DFT results

According to PBE+D3(BJ), Bi2Sb2SeTe5 (R3m) (under biaxial strain of -2.25% in the (0001) plane, other dimensions fixed) has an energy relative to the unstrained cell of 10.76 meV/atom and a mean in-plane stress, positive in tension of -2.531 GPa.
According to DFT-PBEsol, Ba2FeNbO6 (P4/mmm) (+0.8% biaxial strain in the (110) plane) has a volume of 13.3 Å³/atom.
According to PBE+U, Fe2NaK2F7 (Ccce) has a lattice constant a of 5.845 Å, a lattice constant b of 21.47 Å and a lattice constant c of 5.846 Å.
According to DFT-PBEsol, CoFe4 (R-3m) (-3.6% biaxial strain parallel to (0001)) (remark: doubtful) has a strain normal to the (0001) plane of 1.630 %.
When unstrained FeCo (Pm-3m) is measured, the volume is 11.66 Å³/atom (diffraction). According to DFT-PBEsol, FeCo (Cmmm) (uniaxially strained by +4.5% along [100]) has a volume of 11.1 Å³/atom.
At the DFT-HSE06 level, a sheet of BiSbTe2Se shows a theoretical smallest direct gap of 1.308 eV.
At the optB88-vdW level, PtCd2Zn (P4/mmm) (-1% uniaxial strain along [001]) shows a density of states within about 0.2 eV of the Fermi level of 0.371 states/eV per atom, a mean Fermi velocity of 9.329 10⁵ m/s and a uniaxial stress, positive in tension of -1.394 GPa.
At the SevenNet-0+D3(BJ) (machine-learned potential) level, Sc2Sb2SeTe5 (R3m) shows a volume of 29.0 Å³/atom.
According to DFT-PBEsol, Fe5Co2Ni3 (P2/m) (+2% uniaxial strain along [010], other dimensions held) has a mean distance to the nearest neighbour of 2.477 Å, a shortest distance from Co to its first shell of neighbours of 2.478 Å and a longest distance from Co to its first shell of neighbours of 2.531 Å.
At the DFT-r2SCAN level, GaIn3Se4 (I422) (at p = 0.5 GPa) shows a volume of 26.7 Å³/atom.
At the DFT-PBE level, a free-standing 2D crystal of NbSeS (remark: doubtful) shows a work function of 5.72 eV.
At the r2SCAN+rVV10 level, SnGeO2 (P4/nmm) (+0.8% biaxial strain parallel to (001)) shows an energy relative to the unstrained cell of 1.097 meV/atom and a mean in-plane stress, positive in tension of 1.794 GPa.
At the DFT-PBEsol level, Cd2SSe (R-3m) shows a volume of 21.0 Å³/atom.
According to HSEsol, VTaO5 (P2_1/m) (-3% strain along [100], no Poisson relaxation) has a theoretical smallest direct gap of 3.161 eV.
According to PBEsol+D4, In2Zn3O6 (P3m1) has a formation energy of -1.51 eV/atom.
At the DFT-PBEsol level, Mg2AsO5 (Pnnm) (uniaxially strained by -2% along [010]) shows a volume of 13.1 Å³/atom.
In experiments on unstrained Sb (R-3m), the volume is 29.99 Å³/atom (78 K, diffraction). At the DFT (LDA) level, rhombohedral Sb (R-3m) (-2% biaxial strain in the (0001) plane) shows a volume of 29.2 Å³/atom.
At the PET-OMat-S (machine-learned potential) level, MoW3GeSi7 (Imm2) (remark: without LO-TO splitting) shows a highest zone-center phonon of 416 cm-1.
According to DFT-PBE, WMoO5 (I4mm) has a volume of 18.0 Å³/atom.
According to PBE+D3, a sheet of CdPbO2 has a theoretical smallest direct gap of 2.739 eV.
At the DFT-PBEsol level, GeSi5N8 (I-4) (uniaxially strained by -1% along [110]) shows a theoretical band gap of 3.56 eV.
Measurements on Nb2O5 (phase not stated) find a formation enthalpy of -1903.3 kJ/mol, or -2.8181 eV/atom. According to DFT-PBEsol, niobia (Nb2O5) (Pbam) has a formation energy of -2.63 eV/atom.
According to DFT-PBE, a free-standing 2D crystal of MoWO6 (isotropic in-plane strain of +1.2%) has an energy relative to the unstrained cell of 4.146 meV/atom and a mean in-plane stress, positive in tension of 3.321 N/m.
According to optB88-vdW, Nb2CN (P4/mmm) (sheared by +1.5% between the [001] and [110] axes) has a mean Fermi velocity of 7.457 10⁵ m/s, an energy relative to the unstrained cell of 1.000 meV/atom and a shear stress of 1.950 GPa.
According to DFT-PBEsol, Sn2NiFe (P6/mmm) (at p = 3 GPa) has a volume of 16.6 Å³/atom.
According to DFT-PBE, CoPd2NiGe4 (Pm) (-1.5% biaxial strain in the (001) plane) has a volume of 14.7 Å³/atom.
According to DFT-PBE, AgCu2Al (R-3m) has a formation energy of -0.08 eV/atom.
Experimentally, Ni (Fm-3m) has a volume of 10.94 Å³/atom (diffraction). According to DFT (LDA), fcc nickel has a volume of 10.0 Å³/atom.
According to PET-OMat-S+D3(BJ) (machine-learned potential), AlGaPSb (Pmm2) (+2% biaxial strain parallel to (010)) has an energy relative to the unstrained cell of 7.619 meV/atom and a mean in-plane stress, positive in tension of 2.489 GPa.
According to DFT-PBEsol, Au10CdSn (C2) (-0.75% biaxial strain in the (001) plane) has a longest distance from Cd to its first shell of neighbours of 2.937 Å and a strain normal to the (001) plane of 1.083 %.
At the DFT-r2SCAN level, GaAl2InO6 (R3) shows a volume of 9.8 Å³/atom.
In the lab, BN (P-6m2) at ambient pressure shows an optical gap of 6.04 eV (deep-UV cryogenic micro-photoluminescence of the exciton). At the DFT (LDA) level, BN (P-6m2) (at 1.5 GPa) shows a theoretical band gap of 4.17 eV.